Simulation summary

## NbW2MoS8 (space group P-6m2)
PBE+D3(BJ) results
cell length a: 3.187 Å
unit-cell parameter c: 24.04 Å
density: 6.382 g/cm³
average nearest-neighbor distance ⟨d_NN⟩: 2.419 Å

## SrMn₂O₄ (space group C2/c), +0.5% uniaxial strain along [100]
DFT-PBE results
cell length a: 8.540 Å
lattice constant b: 9.840 Å
unit-cell parameter c: 6.026 Å
density: 4.877 g/cm³
average nearest-neighbor distance ⟨d_NN⟩: 1.983 Å
shortest Mn–neighbor distance in the first coordination shell: 1.884 Å

## ordered AlP₀.₅Sb₀.₅ (space group R3m), at 6 GPa
DFT-r2SCAN results
cell length a: 4.008 Å
unit-cell parameter c: 19.80 Å
density: 3.738 g/cm³
average nearest-neighbor distance ⟨d_NN⟩: 2.397 Å
shortest Sb–neighbor distance in the first coordination shell: 2.536 Å
distance from antimony to the furthest atom in its first coordination sphere: 2.591 Å

## Ba₂AlTaO₆ (space group Fm3̄m)
DFT-PBEsol results
cell length a: 7.966 Å
density: 7.602 g/cm³
average nearest-neighbor distance ⟨d_NN⟩: 2.146 Å

## RuCoAl2 (space group P4/mmm), P4/mmm order with 67% unlike pairs
DFT-PBEsol results
cell length a: 2.891 Å
unit-cell parameter c: 5.898 Å
density: 7.210 g/cm³
average nearest-neighbor distance ⟨d_NN⟩: 2.520 Å

## Zn4InGaO7 (space group P63/mmc), +1.2% biaxial strain in the (0001) plane
DFT-PBE results
cell length a: 3.365 Å
unit-cell parameter c: 32.96 Å
density: 5.736 g/cm³
average nearest-neighbor distance ⟨d_NN⟩: 1.998 Å
shortest O–neighbor distance in the first coordination shell: 1.943 Å
distance from oxygen to the furthest atom in its first coordination sphere: 2.223 Å
experimental value: unstrained Zn4InGaO7 (P63/mmc): a = 3.285, c = 32.906 Å (single crystal, single-crystal XRD)

## ordered W₀.₂₅Mo₀.₇₅SSe (space group P3m1), +1.2% biaxial strain in the (0001) plane
PBE+D3(BJ) results
cell length a: 3.251 Å
unit-cell parameter c: 24.75 Å
density: 6.715 g/cm³
average nearest-neighbor distance ⟨d_NN⟩: 2.464 Å
shortest Mo–neighbor distance in the first coordination shell: 2.414 Å
distance from molybdenum to the furthest atom in its first coordination sphere: 2.530 Å

## Ho₃V₂Sn₆ (space group Pmmn)
DFT-PBE results
cell length a: 6.065 Å
lattice constant b: 9.196 Å
unit-cell parameter c: 9.312 Å

## BaSrNiO₃ (space group Imm2), at 3 GPa
DFT-PBEsol results
cell length a: 3.713 Å
lattice constant b: 3.808 Å
unit-cell parameter c: 12.56 Å
density: 6.200 g/cm³
average nearest-neighbor distance ⟨d_NN⟩: 2.113 Å
Ni-site bond length averaged over the 4 nearest neighbours: 1.903 Å

## ordered Ta₀.₅Nb₀.₅P (space group Imm2), +3% biaxial strain in the (001) plane
DFT-PBEsol results
cell length a: 3.406 Å
lattice constant b: 3.420 Å
unit-cell parameter c: 11.00 Å
density: 8.706 g/cm³
average nearest-neighbor distance ⟨d_NN⟩: 2.529 Å
shortest P–neighbor distance in the first coordination shell: 2.529 Å

## ScAl3O6 (space group Cm), -0.5% biaxial strain in the (100) plane
DFT-PBE results
cell length a: 10.96 Å
lattice constant b: 2.945 Å
unit-cell parameter c: 6.353 Å
density: 3.733 g/cm³
average nearest-neighbor distance ⟨d_NN⟩: 1.875 Å
shortest Al–neighbor distance in the first coordination shell: 1.774 Å

## AgSbPCl (space group Amm2), at 3 GPa
PBE+D3(BJ) results
cell length a: 3.930 Å
lattice constant b: 3.749 Å
unit-cell parameter c: 22.05 Å
density: 6.053 g/cm³
average nearest-neighbor distance ⟨d_NN⟩: 2.586 Å
shortest Sb–neighbor distance in the first coordination shell: 2.622 Å

## zinc-blende AlSb, at 1.5 GPa
DFT-r2SCAN results
cell length a: 6.119 Å
density: 4.311 g/cm³
average nearest-neighbor distance ⟨d_NN⟩: 2.650 Å
shortest Sb–neighbor distance in the first coordination shell: 2.650 Å
distance from antimony to the furthest atom in its first coordination sphere: 2.650 Å
relative change in volume ΔV/V_0: -2.486 %
experimental value: AlSb (F-43m) at ambient pressure: density 4218 kg/m³, or 4.218 g/cm³ (298 K); AlSb (sphalerite, F-43m) at ambient pressure: a = 6.136 Å (298 K)

## TaNbTiN₃ (space group P6̄m2)
DFT-PBE results
cell length a: 2.968 Å
unit-cell parameter c: 16.33 Å
density: 9.697 g/cm³
average nearest-neighbor distance ⟨d_NN⟩: 2.179 Å
shortest Ta–neighbor distance in the first coordination shell: 2.179 Å
distance from tantalum to the furthest atom in its first coordination sphere: 2.213 Å

## Co₃Mn (space group Pm3̄m)
DFT-PBEsol results
remark: doubtful
cell length a: 3.425 Å
density: 9.580 g/cm³
average nearest-neighbor distance ⟨d_NN⟩: 2.422 Å
shortest Mn–neighbor distance in the first coordination shell: 2.422 Å
distance from manganese to the furthest atom in its first coordination sphere: 2.422 Å

## ordered Ga₀.₈₇₅Al₀.₁₂₅As (space group Cm), +1% biaxial strain in the (100) plane
DFT-PBE results
cell length a: 14.08 Å
lattice constant b: 8.233 Å
unit-cell parameter c: 7.129 Å
density: 4.759 g/cm³
average nearest-neighbor distance ⟨d_NN⟩: 2.497 Å
shortest Ga–neighbor distance in the first coordination shell: 2.497 Å

## Pb2SeTe (space group Pm), -3% biaxial strain in the (010) plane
DFT-r2SCAN results
cell length a: 7.555 Å
lattice constant b: 4.587 Å
unit-cell parameter c: 10.74 Å
density: 8.308 g/cm³
average nearest-neighbor distance ⟨d_NN⟩: 3.066 Å
shortest Se–neighbor distance in the first coordination shell: 2.995 Å

## Ba₅HoNi₃Ag₃ (space group Pmc2₁)
DFT-PBE results
cell length a: 4.548 Å
lattice constant b: 13.41 Å
unit-cell parameter c: 12.03 Å

## Si₂CGe (space group R3m)
DFT-PBEsol results
cell length a: 3.357 Å
unit-cell parameter c: 18.08 Å
density: 3.976 g/cm³
average nearest-neighbor distance ⟨d_NN⟩: 2.026 Å

## HfCoNi2Si4 (space group Pm), at 20 GPa
DFT-PBEsol results
cell length a: 5.080 Å
lattice constant b: 3.617 Å
unit-cell parameter c: 5.158 Å
density: 8.387 g/cm³
average nearest-neighbor distance ⟨d_NN⟩: 2.272 Å
shortest Si–neighbor distance in the first coordination shell: 2.168 Å

## LaBiFe₂O₆ (space group R32), -1.6% biaxial strain in the (0001) plane
DFT-PBEsol results
cell length a: 5.374 Å
unit-cell parameter c: 13.20 Å
density: 8.387 g/cm³
average nearest-neighbor distance ⟨d_NN⟩: 2.016 Å
shortest O–neighbor distance in the first coordination shell: 1.916 Å
distance from oxygen to the furthest atom in its first coordination sphere: 1.933 Å

## B2 TiRu (space group Pm3̄m)
DFT-PBE results
cell length a: 3.081 Å
density: 8.458 g/cm³
average nearest-neighbor distance ⟨d_NN⟩: 2.668 Å
experimental value: a = 3.07 Å (B2)

## In4Al2N3As3 (space group Pmm2), -2% biaxial strain in the (001) plane
DFT-PBEsol results
cell length a: 3.553 Å
lattice constant b: 3.837 Å
unit-cell parameter c: 16.64 Å
density: 5.710 g/cm³
average nearest-neighbor distance ⟨d_NN⟩: 2.219 Å
shortest As–neighbor distance in the first coordination shell: 2.417 Å

## BaTi3O6 (space group R32)
DFT-PBEsol results
cell length a: 5.430 Å
unit-cell parameter c: 13.70 Å
density: 5.366 g/cm³
average nearest-neighbor distance ⟨d_NN⟩: 2.006 Å